Computed values

Within BEEF-vdW, MgZn2-type ScOs$_2$ is found to have an E$_f$ of -0.36 eV/atom.
Hf$_3$Ge$_2$ [P4/mbm, no. 127] was studied in r²SCAN+D4, where its mean atomic volume equals 18.6 Å³ per atom.
Within r²SCAN0, fluorite europous fluoride (remark: without LO-TO splitting) is found to have a highest optical phonon frequency at Γ of 290 cm⁻¹.
RbY(TeO$_3$)$_2$ [Pnma, no. 62] (at the r2SCAN geometry) was studied in DD-r²SCANH with spin-orbit coupling, where its computed E$_g$ equals 5.60 eV.
RbInS$_2$ [C2/c, no. 15] was studied in r²SCAN+rVV10, where its cohesion energy equals 3.58 eV/atom.
rutile tin(IV) oxide [P4$_2$/mnm, no. 136] was studied in revPBE+D3, where its bulk modulus B$_0$ equals 180 GPa. In experiments on it, the bulk modulus is 212.3 GPa (rutile).
Within HSE06, zinc monoxide (at the r2SCAN geometry) (remark: on the structure from r²SCAN) is found to have an electronic contribution to the dielectric constant of 3.73. Experimentally, it has an electronic permittivity of 3.7.
Within LDA, B2 ScPt is found to have an E$_f$ of -1.24 eV/atom. Experimentally, it has a formation enthalpy of -209.6 kJ/mol, or -1.086 eV/atom.